With PET-OMat-S (machine-learned potential), we obtain for Al₂Ru [Fm-3m, #225] a volume of 16.8 Å³/atom.
With GGA-PBEsol, we obtain for BaNi₂PAs [I4mm, #107] a volume of 18.7 Å³/atom.
Calculations on NiPt7GeSi7 [Pm] with PET-OMat-S (machine-learned potential) yield a volume of 15.1 Å³/atom.
With PET-MAD-S 1.6 (machine-learned potential), we obtain for Al4CoRu3 [Im-3m] a volume of 12.8 Å³/atom.
Calculations on ordered Zn₀.₅Cd₀.₅O [P4/mmm, #123] with MACE-MPA-0 (machine-learned potential) yield a volume of 12.1 Å³/atom.
With PET-OMat-S+D3(BJ) (machine-learned potential), we obtain for wurtzite CdS [P63mc] a volume of 25.2 Å³/atom. As measured, it has a volume of 25.12 Å³/atom (diffraction).
With GGA-PBE, we obtain for alpha-W a volume of 16.1 Å³/atom. As measured, it has a volume of 15.85 Å³/atom (298 K, diffraction).
With PBE+D3(BJ), we obtain for In2Ga2TeSe3 [P3m1] a volume of 28.4 Å³/atom.
With rev-vdW-DF2, we obtain for ordered W₀.₂₅Mo₀.₇₅Te₀.₇₅S₀.₅Se₀.₇₅ [Pm, #6] a volume of 21.7 Å³/atom.
With GGA-PBE, we obtain for cinnabar-type CdTe a volume of 32.3 Å³/atom. Experimentally, CdTe (F-43m) has a volume of 34.01 Å³/atom (diffraction).
With GGA-PBE, we obtain for CaMg₃H₈ [Immm, #71] a volume of 11.2 Å³/atom.
With rev-vdW-DF2, we obtain for CdZnAsPS₆ [P1, #1] a volume of 21.7 Å³/atom.
Calculations on CaC₂ [Cmcm, #63] with SevenNet-l3i5 (machine-learned potential) yield a volume of 13.1 Å³/atom. Experimentally, CaC2 (P-1) has a volume of 16.32 Å³/atom (diffraction).
Calculations on CdZn2SSe2 [Cm] with PET-OMAD-S (machine-learned potential) yield a volume of 23.0 Å³/atom.
With r²SCAN, we obtain for Al2HfMoO8 [Cm] a volume of 11.9 Å³/atom.
With DFT-LDA, we obtain for tetragonal AgGaS₂ a volume of 20.5 Å³/atom. As measured, it has a volume of 21.15 Å³/atom (diffraction).
With PBE+D3, we obtain for rock-salt MgO a volume of 9.5 Å³/atom. In the lab, MgO (Fm-3m) shows a volume of 9.33 Å³/atom (diffraction).
With GGA-PBE, we obtain for face-centered cubic Au a volume of 17.9 Å³/atom. As measured, it has a volume of 16.88 Å³/atom (293 K, diffraction).
With GGA-PBEsol, we obtain for ordered Hf₀.₄Zr₀.₂Ti₀.₄N [I4/mmm, #139] a volume of 10.8 Å³/atom.
With DFT-LDA, we obtain for CdHgSSe [P3m1] a volume of 25.9 Å³/atom.
With rev-vdW-DF2, we obtain for CdI2-type NiO₂ a volume of 9.8 Å³/atom.
Calculations on Bi₂Te₂S [R3m, #160] with DFT-LDA yield a volume of 29.8 Å³/atom. When Bi2Te2S (R-3m) is measured, the volume is 32.29 Å³/atom (diffraction).
With PBE+D3(BJ), we obtain for 1T-SnS₂ a volume of 22.6 Å³/atom.
Calculations on Cd₆S₅Te [P1, #1] with BLYP+D3 yield a volume of 27.1 Å³/atom.
With PET-OMat-S+D3(BJ) (machine-learned potential), we obtain for Hf₂P₂S [P-3m1, #164] a volume of 17.5 Å³/atom.
With PET-OMat-S (machine-learned potential), we obtain for w-AlN a volume of 10.6 Å³/atom. When it is measured, the volume is 10.43 Å³/atom (diffraction).
With GGA-PBE, we obtain for CoCrFeO4 [Imma] (remark: not the ground state) a volume of 10.1 Å³/atom.
With GGA-PBEsol, we obtain for Mn₃AlC [Pm-3m, #221] a volume of 10.6 Å³/atom.
With r²SCAN, we obtain for Cd₆Mg₅HgS₆Te₆ [P31m, #157] a volume of 29.3 Å³/atom.
With r²SCAN, we obtain for B2 ScCu [Pm-3m] a volume of 16.9 Å³/atom. Measurements on ScCu (Pm-3m) find a volume of 17.26 Å³/atom (diffraction).
With GGA-PBE, we obtain for IrNiSi₂ [Pmn2₁, #31] a volume of 13.5 Å³/atom.
With SevenNet-l3i5 (machine-learned potential), we obtain for Hf2TiZrO8 [P-42m] a volume of 11.0 Å³/atom.